Computed values

When Al3As2InPSb (Pm, #6) (constrained to the InGa3As2SbP lattice) is calculated with r²SCAN (remark: without LO-TO splitting), the highest Γ-point phonon frequency is 380 cm-1.
We ran HISS on Ca2RhAgGa (Imm2) and found that its theoretical band gap is 0.00 eV.
We ran r²SCAN on AsNaS2 (R-3m, #166) (constrained to the NaAsSe2 lattice) and found that its theoretical minimum vertical band gap is 1.811 eV. Measurements on unstrained AsNaS2 (P21/c) find a band gap of 2.23 eV.
We ran PET-OMat-S (machine-learned potential) on InS2Sc2Te2 (C2/m, #12) (remark: doubtful: the cell and its end members may not have kept one structure) and found that its enthalpy of mixing ΔH_mix from the C2/m end members Sc3Te2S2 and In3Te2S2 is -14.07 meV atom⁻¹.